First-principles data

Task: estimate the HSEsol result for the (100) surface of AuSn5P4 (I4/mmm) (7.8 Å film).
Answer: theoretical Eg 0.0 eV

Q: What does HSE06 give for the neutral V_K defect in monoclinic KYGeS4 (P21, no. 4) (28-atom simulation cell)?
A: The theoretical max. energy gap near EF is 3.406 eV and the theoretical E_LUMO − E_HOMO is 0.000 eV.
Experimentally, undoped KYGeS4 (P21) has a band gap of 3.15 eV.

Q: What does PBEsol give for the tetragonal Mn2CoZn (110) surface (P4mm, no. 99) (d_slab = 6.0 Å)?
A: The mean nearest-neighbour (NN) spacing is 2.376 Å, the height difference between the highest and lowest nuclei in the film is 4.329 Å and the minimum nearest-neighbour distance is 2.248 Å.

Q: What does r2SCAN give for the (100) surface of CdHg4Se2Te3 (I-4m2) (4.5 Å film)?
A: The E_vac − E_CBM is 4.0 eV.

Q: What does r2SCAN+SOC give for the neutral V_Sn defect (10-fold site) in hexagonal Ni2Sn3 (P63/mmc, no. 194) (30-atom simulation cell)?
A: The density of states within about 0.4 eV of the Fermi energy is 0.415 states/eV per atom.

Task: estimate the rev-vdW-DF2 result for monoclinic ordered SnSi0.5Ge0.5O3 (C2/m, no. 12).
Answer: Ge–neighbour distance averaged over the 6 closest atoms 1.935 Å and Si–neighbour distance averaged over the 6 closest atoms 1.846 Å

Task: estimate the r2SCAN result for the C40 niobium disilicide (0001) surface (P6222, no. 180) (d_slab = 6.6 Å).
Answer: surface energy σ 2.4 J m-2

Task: estimate the HSE06 result for the (001) surface of AuSbS2 (P-1) (11.9 Å film).
Answer: theoretical Eg 1.9 eV

Q: What does TM give for the hexagonal MnPt3 (0001) surface (P63/mmc, no. 194) (d_slab = 9.0 Å)?
A: The net magnetization is 1.1 μ_B/atom.

Task: estimate the DD-RSH-CAM result for the Hf_La defect in monoclinic LaAl3O6 (C2/c, no. 15) (1 out of 4).
Answer: theoretical max. energy gap near EF 4.962 eV, theoretical E_LUMO − E_HOMO 2.520 eV, total magnetic moment per cell 1 μB and maximum atom-resolved spin moment 0.700 μB

Task: estimate the PBEsol+DMFT result for Cu2Sb-type manganese aluminum germanide (P4/nmm, no. 129).
Answer: maximum long-time d-shell magnetic moment in the paramagnetic phase 2.109 μB and maximum equal-time d-shell moment 2.685 μB

Q: What does r2SCAN+SOC give for the neutral Ag_Sc defect in tetragonal ScAg2Sb (P4/mmm, no. 123) (32-atom supercell, referenced to the pure elements) (remark: doubtful: it includes the strain energy of another functional's geometry)?
A: The formation energy E_f is 2.7 eV.

Q: What does MACE-MPA-0 (machine-learned potential) give for the neutral Si_Ni defect in tetragonal Hf4NiSi (P4/mcc, no. 124) (24-atom supercell, referenced to the pure elements)?
A: The formation energy E_f is -1.3 eV.

Q: What does r2SCAN give for the tetragonal Hf8Al (001) surface (I4/mmm, no. 139) (d_slab = 8.5 Å)?
A: The surface energy σ is 1.8 J m-2.

Task: estimate the r2SCAN-L result for triclinic In2Ga2Al2N3AsP2 (P1, no. 1).
Answer: density of states within about 0.4 eV of the Fermi energy 0.102 states/eV per atom

Task: estimate the HSE06 result for the (100) face of tetragonal potassium borohydride (KBH4) (P42/nmc, no. 137) (d_slab = 4.6 Å).
Answer: theoretical Eg 6.6 eV

Task: estimate the r2SCAN result for the W_Ta defect in rhombohedral ordered Ta0.5Nb0.5VO3 (R3, no. 146) (1 out of 4).
Answer: unit-cell parameter a 5.078 Å, length of lattice vector c 14.80 Å, average distance from the impurity site to the 6 nearest atoms 2.077 Å and relative change in mean atomic volume -0.627 %

Q: What does r2SCAN+SOC give for the neutral V_Zr defect in tetragonal Zr2InGa2 (P4/mbm, no. 127) (30-atom supercell, referenced to the pure elements) (remark: doubtful: it includes the strain energy of another functional's geometry)?
A: The formation energy E_f is 2.4 eV.

Q: What does HISS give for the In_Si defect in tetragonal ditantalum silicide (Ta2Si) (I4/mcm, no. 140) (1 out of 8)?
A: The density of states within about 0.4 eV of the Fermi energy is 0.418 states/eV per atom.

Q: What does r2SCAN give for the rhombohedral ordered Mg0.5Cd0.5Se (11-20) surface (R-3m, no. 166) (d_slab = 5.9 Å)?
A: The surface energy σ is 0.8 J m-2.

Task: estimate the PBEsol result for the Ba_Sr defect in cubic perovskite strontium ferrate(IV) (Pm-3m, no. 221) (1 out of 7).
Answer: density of states within about 0.4 eV of the Fermi energy 0.245 states/eV per atom, spin polarization around the Fermi energy -31.62 %, total magnetic moment per cell 23.69 μB and maximum atom-resolved spin moment 2.686 μB

Task: estimate the r2SCAN result for the neutral v_C defect (site 1 of 3) in rhombohedral VTi3C3N (R3m, no. 160) (32-atom supercell, referenced to the pure elements).
Answer: formation energy E_f 1.3 eV

Task: estimate the PET-OMat-S (machine-learned potential) result for monoclinic ordered GeSe0.25Te0.75 (P2/c, no. 13).
Answer: average volume per atom 27 Å^3/atom

Q: What does HSE06 give for the monoclinic ordered In0.4Ga0.6As0.6Sb0.4 (010) surface (Cm, no. 8) (d_slab = 6.4 Å)?
A: The theoretical Eg is 0.8 eV.